Task: estimate the r2SCAN+U result for orthorhombic YNi2ScO7 (010) in No. 74 (no spin).
Answer: work function 3.80 eV

Task: estimate the r2SCAN, with independent particles result for Ir2CoGa in Fm-3m.
Answer: film's extinction coefficient k at 193 nm 1.66, film's refractive index n at 193 nm 1.96 and thickness for an optical density of 3 at 193 nm 64 nm

Q: What does r2SCAN+rVV10 give for monoclinic CuAgAsP3 in No. 4?
A: The bulk modulus is 79 GPa.

Q: What does r²SCAN give for rhombohedral SnO in No. 148?
A: The bulk modulus is 24 GPa.
As measured, SnO (P4/nmm) has a bulk modulus of 35 GPa (powder, energy-dispersive X-ray diffraction under pressure).

Task: estimate the GGA-PBEsol result for tetragonal LiTi4N4 in No. 139.
Answer: calculated band gap 0.00 eV

Q: What does r²SCAN give for monoclinic GaCr5Se8 (20-1) in No. 12 (remark: may be polar)?
A: The surface energy is 0.32 J/m2.

Q: What does HSE give for Be4SeO7 in P63mc?
A: The calculated band gap is 3.45 eV.

Task: estimate the HSE result for Si2ON2 in Cmc21.
Answer: calculated least direct gap 6.63 eV